First-principles data

At the optB86b-vdW level, N₆Nb₂Ta₃Ti [R32] shows a V/N of 10.4 A^3/atom.
At the evGW0@r2SCAN level, HgMgO₂ [R-3m] shows a calculated direct gap Eg,dir of 3.837 eV.
According to GLLB-SC, BeP₄SiSnZn [I-4] (lattice parameters set to BeCdSnSiP₄ values) has a calculated bandgap energy of 1.58 eV.
At the DFT (LDA) level, Zr2AuZn [Cmmm] shows a D(E) averaged from about 0.2 eV below to about 0.2 eV above EF of 0.900 states/eV per atom and a Fermi velocity averaged over the Fermi surface of 4.557 10⁵ m/s.
At the hybrid DFT (HSE06) level, RbNa2TeF [P4/mmm] shows a mass density of 3.523 g cm⁻³, an average nearest-neighbor distance ⟨dNN⟩ of 2.731 Å, a unit-cell parameter a of 4.999 Å, a c-axis lattice parameter of 5.244 Å and an average of the 2 shortest interatomic distances from the Na site of 2.500 Å.
At the r2SCAN+D3(BJ) level, tantalum disulfide [R-3m] ((0001) in-plane biaxial strain of -1.6%) (remark: without LO-TO splitting) shows a highest Γ-point phonon frequency of 389 cm-1. As measured, unstrained TaS2 (2H, P63/mmc) has a highest zone-centre phonon of 404 cm⁻¹ (single crystal, 300 K, Raman spectroscopy).
At the DFT (LDA) level, AgBiBr₂S [Cmcm] (lattice parameters set to AgBiSCl₂ values) shows a calculated bandgap energy of 0.50 eV.
According to EAM (force field), Co2Ni4Pt3 [C2/m] has a V/N of 12.2 A^3/atom.
According to HSE03, Sn2GePb5 [Cmm2] (+2% biaxial strain in the (001) plane) has a D(E) averaged from about 0.2 eV below to about 0.2 eV above EF of 0.170 states/eV per atom, a total energy per atom referenced to zero strain of 4.249 meV per atom and an average in-plane stress (σxx + σyy)/2 (tensile > 0) of 0.859 GPa.
According to DFT (LDA), TiZrVSe6 [R3] has a D(E) averaged from about 0.2 eV below to about 0.2 eV above EF of 0.566 states/eV per atom, a spin polarization near the Fermi level of 67.39 % and a highest spin moment of any atom of 1.028 μ_B.
At the DFT-PBEsol level, C₄Nb₂VW [P3m1] shows a V/N of 10.5 A^3/atom.
According to DFT (LDA), Sb3Se2 [R-3m] (-2.4% biaxial strain in the (0001) plane) has a calculated bandgap energy of 0.00 eV.
According to DFT (r2SCAN), LiNbO3-type magnesium titanate [R3c] ((10-10) in-plane biaxial strain of -1%) has a total energy per atom referenced to zero strain of 2.069 meV per atom and an average in-plane stress (σxx + σyy)/2 (tensile > 0) of -3.287 GPa.
At the DFT (r2SCAN) level, Al₃CuNbTi [R3m] shows a lowest optical-branch frequency at the BZ center (negative for an imaginary mode) of 127.4 cm-1.
According to vdW-DF2, CuTaTi [P4/nmm] (lattice parameters set to TiWCu values) has a D(E) averaged from about 0.2 eV below to about 0.2 eV above EF of 0.962 states/eV per atom.
According to HSEsol, Co₃HfSc₂ [P4/mmm] has a net magnetization of 0.21 μB per atom.
At the DFT-PBEsol level, Ni5In [C2/m] shows a net magnetization of 0.18 μB per atom.
At the DFT (r2SCAN) level, Cd₃MgSSe₃ [R3m] ((0001) in-plane biaxial strain of +1%) shows a lowest optical-branch frequency at the BZ center (negative for an imaginary mode) of 29.88 cm-1.
At the AM05 level, Sr3CaO4 [Cmmm] (remark: doubtful) shows an average electron effective mass of 0.53 m_0.
At the DFT-PBEsol level, Ba₂Si₆Sr [R-3] shows a V/N of 24.0 A^3/atom.
At the SevenNet-l3i5 (machine-learned potential) level, NiPdV₄ [Cmmm] ((001) in-plane biaxial strain of -3%) shows a total energy per atom referenced to zero strain of 8.607 meV per atom and an average in-plane stress (σxx + σyy)/2 (tensile > 0) of -3.103 GPa.
At the DFT (LDA) level, MoW₃ [Fm-3m] shows a Fermi velocity averaged over the Fermi surface of 5.371 10⁵ m/s, a free-carrier plasma energy averaged over all directions of 7.781 eV and a direction-averaged resistivity scaling figure of merit (ρ0λ) of 7.680 10⁻¹⁶ Ω m².
According to DFT-PBEsol, AlO₂SY [P4mm] has a lowest optical-branch frequency at the BZ center (negative for an imaginary mode) of 205.1 cm-1, an ε∞ (isotropic average) of 4.668, a mean phonon thermal conductivity κph at a temperature of 300 K of 25.09 W/m-K, a lattice thermal conductivity perpendicular to the c axis at 300 K of 27.91 W/m-K, a lattice thermal conductivity parallel to c (300 K) of 19.46 W/m-K and a direction-averaged lattice contribution to the thermal conductivity at 300 K with every element isotopically pure of 25.23 W/m-K.
At the SevenNet-l3i5 (machine-learned potential) level, Bi₂CoO₆ [P-31m] ([0001] axis strained by +2.4%, remaining dimensions unchanged) (remark: without LO-TO splitting) shows a highest Γ-point phonon frequency of 498 cm-1.
At the DFT-PBEsol level, AsBaLi₂P [I4mm] shows an elastic constant C44 of 44.36 GPa, a ν (Hill average) of 0.159, a longitudinal acoustic velocity (polycrystalline average) of 4.789 km/s, a polycrystalline transverse sound velocity of 3.050 km/s and an elastic-constant Debye temperature TD of 365.6 K.
According to DFT-PBEsol, AlAu₂CaGa [I-4m2] (lattice parameters set to CaZn₂GaAl values) has a calculated bandgap energy of 0.00 eV.
At the DFT (r2SCAN) level, ullmannite-type BiIrS shows a ΔEf of -0.35 eV/atom.
According to DFT (r2SCAN), Ag₂CuRbS₂ [I4/mmm] has a ΔEf of -0.44 eV/atom.
At the OFR2 level, AlKS₂ [I-4m2] shows a V/N of 22.1 A^3/atom.
At the hybrid DFT (HSE06) level, InN₄Sc₃ [I4/mmm] ([001] axis strained by +2%, remaining dimensions unchanged) shows a calculated direct gap Eg,dir of 1.829 eV.
At the DFT-PBEsol level, Au₄CaSr [C2/m] shows a D(E) averaged from about 0.4 eV below to about 0.4 eV above EF of 0.332 states/eV per atom and a highest zone-center phonon frequency of the computed cell of 183.1 cm-1.
According to MACE-MPA-0 (machine-learned potential), eta-AuSn₄ [Ccce] ((001) in-plane biaxial strain of +1.6%) (remark: without LO-TO splitting) has a highest Γ-point phonon frequency of 116 cm-1.